DFT results

| Formula | Space group | System | Functional | Remark | Calculated energy band gap [eV] | measured |
|---|---|---|---|---|---|---|
| willemite-II Si3N4 | I-43d | - | PBEsol | - | 3.97 | Si3N4 (c (cubic), Fd-3m): band gap 4.8 eV |
| monoclinic ordered PbS<sub>0.375</sub>Se<sub>0.625</sub> | Pm | +1.6% biaxial strain parallel to (001), zero out-of-plane strain | PBEsol | - | 0.36 | - |
| tetragonal Sn<sub>2</sub>PbBaO<sub>6</sub> | P4/mmm | under uniaxial strain of +1% in the [001] direction, other dimensions fixed | r2SCAN | - | 1.75 | - |
| rhombohedral BiAgNCl | R3m | - | HSE06 | - | 1.38 | - |
| rhombohedral VTaLi<sub>2</sub>O<sub>6</sub> | R3 | in the unit cell of Li<sub>2</sub>TaNbO<sub>6</sub> | PW91 | - | 2.47 | - |
| trigonal Sn<sub>2</sub>In<sub>4</sub>Au<sub>3</sub> | P-3m1 | - | r2SCAN+SOC | - | 0.00 | - |
| 4H-germanium | - | - | LDA (VWN) | - | 0.00 | - |
| orthorhombic Al<sub>2</sub>ScLaO<sub>6</sub> | Imm2 | - | optB88-vdW | - | 3.67 | - |
| trigonal CrMoW<sub>2</sub>N<sub>4</sub> | P-3m1 | -1% axial strain in the [0001] direction | r2SCAN+rVV10 | doubtful | 0.00 | - |
| BNO4 | P3121 | - | r2SCAN | - | 5.99 | - |
| rhombohedral GaBP<sub>2</sub> | R3m | (0001)-plane biaxial strain: +2% | PBE | - | 0.72 | - |
| orthorhombic GeSb<sub>2</sub>SeTe<sub>3</sub> | Imm2 | under 3 GPa pressure | HSE03 | - | 0.00 | - |
| monoclinic ordered GeS<sub>0.5</sub>Te<sub>0.25</sub>Se<sub>0.25</sub> | Pm | - | HSE06 | - | 1.24 | - |
| rhombohedral TiSiC<sub>2</sub> | R3m | -0.8% axial strain in the [11-20] direction | HSE06+D3(BJ) | doubtful: the k-points may have missed a band edge, or a crossing of bands | 1.99 | - |
| 1T-niobium ditelluride | P-3m1 | (0001)-plane biaxial strain: +1.5% | LDA | - | 0.00 | unstrained NbTe2 (phase not stated): band gap 0 eV (metallic, no gap) |
| monoclinic ordered Na<sub>2</sub>Si<sub>0.5</sub>Ge<sub>0.5</sub>O<sub>3</sub> | Cm | under 9 GPa pressure | r2SCAN+D3(BJ) | - | 4.30 | - |
| orthorhombic YSc<sub>2</sub>N<sub>3</sub> | Immm | - | PBE0 | - | 1.65 | - |
| TiSi2O6 | C2 | -1% biaxial strain in the (100) plane | HSE06+D3(BJ)-ATM | - | 6.13 | - |
| hexagonal InC | P6<sub>3</sub>mc | in the unit cell of InN | LAK | - | 0.00 | - |
| monoclinic LaYSi<sub>2</sub>O<sub>7</sub> | C2 | - | PBE0@PBE | - | 7.51 | - |
| tetragonal AlPO<sub>4</sub> (aluminum phosphate) | I-4 | - | optB88-vdW | - | 5.73 | AlPO4 (phase not stated): optical gap 8.1 eV |
| B1 barium sulfide | - | +2% axial strain in the [110] direction | B3LYP | - | 3.57 | unstrained BaS (rock salt, Fm-3m): band gap 3.78 eV (indirect) |
| monoclinic Bi<sub>2</sub>GaZnHg | P2/m | - | PBEsol | - | 0.00 | - |
| CuAu-ordered Ga<sub>0.5</sub>Al<sub>0.5</sub>N | P-4m2 | (110)-plane biaxial strain: -1.5% | HSE06@PBE | - | 4.03 | - |
| rhombohedral Ga<sub>2</sub>CS | R3m | -2% axial strain in the [0001] direction | rev-vdW-DF2 | - | 0.91 | - |
| trigonal ZnPbSSe | P3m1 | - | PBE0@PBE | doubtful: the step to a band edge, which was taken from another method's bands, may not hold here | 1.06 | - |
| Ir2CoPdSi8 | R-3m | - | PBE | - | 0.00 | - |
| ordered W<sub>0.5</sub>Mo<sub>0.5</sub>Se<sub>2</sub> | - | two-dimensional structure, uniaxial ΔL/L<sub>0</sub> = +3.6% along the in-plane direction orthogonal to a shortest lattice vector | HSE06 | - | 1.91 | - |
| cubic AlSb (aluminum antimonide) | F-43m | +3% biaxial strain parallel to (001), zero out-of-plane strain | HSE06@PBE | - | 1.53 | unstrained AlSb (F-43m): band gap 1.6 eV |
| monoclinic ordered Cd<sub>0.25</sub>Zn<sub>0.75</sub>O | Cm | +3.6% biaxial strain parallel to (001), zero out-of-plane strain | PBEsol+D3 | - | 0.35 | Cd0.25Zn0.75O (alloy, P63mc): band gap 2.46 eV (film, near-band-edge luminescence) |
| hexagonal ordered W<sub>0.5</sub>Mo<sub>0.5</sub>Te<sub>2</sub> | P-6m2 | - | GW (G0W0@LDA) | - | 1.03 | - |
| Au3Cu5Sb8 | P-3m1 | +1% biaxial strain in the (0001) plane | r2SCAN | - | 0.00 | - |